Calculated properties

[PBE+U] tetragonal Eu2Os2RuGa10 (P4/mbm): net magnetic moment μ = 0.94 Bohr magnetons per atom
[DFT-PBE] cubic Mn3AlC (Pm-3m), uniaxial strain ∥ [110]: -0.8%: net magnetic moment μ = 0.78 Bohr magnetons per atom; vs lab value: Mn3AlC (Pm-3m): net moment 0.72 μB/atom (extrapolated to 0 K, from the saturation magnetisation, on an induction-melted alloy)
[DFT-PBEsol] Heusler LiNi2Sn, with the lattice vectors of MnNi2Sn: net magnetic moment μ = 0.00 Bohr magnetons per atom
[RPBE] MgCoTi2O6 (R3), +3.6% uniaxial strain along [1-100], other dimensions held: net magnetic moment μ = 0.30 Bohr magnetons per atom
[DFT-PBE] Fe2Co2Ni (R3m), -1.5% biaxial strain in the (0001) plane: net magnetic moment μ = 1.78 Bohr magnetons per atom
[DFT (LDA)] MnIn2TiO6 (P-6m2), -1% uniaxial strain along [11-20]: net magnetic moment μ = 0.35 Bohr magnetons per atom
[DFT (LDA)] VSnS4 (P-3m1): net magnetic moment μ = 0.16 Bohr magnetons per atom
[DFT-PBE] VSe2, two-dimensional structure: net magnetic moment μ = 0.33 Bohr magnetons per atom
[DFT-PBEsol] orthorhombic TiTaO4 (Cmmm): net magnetic moment μ = 0.12 Bohr magnetons per atom
[DFT-PBEsol] L12 Ni3Fe: net magnetic moment μ = 1.17 Bohr magnetons per atom; vs lab value: saturation moment per atom 1.183 μB (magnetic induction)
[DFT-PBEsol] monoclinic MnFe2Ni3 (P2/m): net magnetic moment μ = 1.75 Bohr magnetons per atom
[DFT-PBEsol] As2RuFeO6 (R3m) (remark: doubtful): net magnetic moment μ = 0.32 Bohr magnetons per atom
[DFT-PBEsol] orthorhombic RbTiOSe (Pmm2): net magnetic moment μ = 0.25 Bohr magnetons per atom
[DFT-PBE] rhombohedral TiBiFe2O6 (R3), uniaxial strain ∥ [0001]: -2.4%: net magnetic moment μ = 0.00 Bohr magnetons per atom
[DFT-PBE] rhombohedral V2Mo4Co7 (R-3m): net magnetic moment μ = 0.00 Bohr magnetons per atom
[rev-vdW-DF2] trigonal VPt2Se6 (P-3m1): net magnetic moment μ = 0.14 Bohr magnetons per atom
[revTPSS] tetragonal Ba2FeNbO6 (P4/mmm), -3% (001) biaxial strain (remark: not the ground state): net magnetic moment μ = 0.38 Bohr magnetons per atom
[DFT (LDA)] rhombohedral Co3Pb2S2 (R-3m): net magnetic moment μ = 0.00 Bohr magnetons per atom
[DFT (r2SCAN)] tetragonal Co3Ni3Cd2N2 (P4mm): net magnetic moment μ = 0.42 Bohr magnetons per atom
[mBJ] sidorenkite (Na3MnCPO7), uniaxially strained by +1.6% along [010], zero transverse strain: net magnetic moment μ = 0.38 Bohr magnetons per atom
[DFT-PBEsol] tetragonal CrNbO4 (I-4m2), under biaxial strain of +3% in the (001) plane, other dimensions fixed: net magnetic moment μ = 0.50 Bohr magnetons per atom
[revPBE] triclinic Li2CuW2O8 (P-1), uniaxial strain ∥ [100]: +3%: net magnetic moment μ = 0.08 Bohr magnetons per atom
[DFT-PBE] tetragonal CrFeGa2 (P4/mmm), uniaxial strain ∥ [110]: +1.6%: net magnetic moment μ = 0.00 Bohr magnetons per atom
[DFT-PBE] cubic MnPd2Sb (Fm-3m), with the lattice vectors of MnNi2Sb: net magnetic moment μ = 0.96 Bohr magnetons per atom; vs lab value: unstrained MnPd2Sb (L2_1 Heusler, Fm-3m): saturation moment per atom 1.1 μB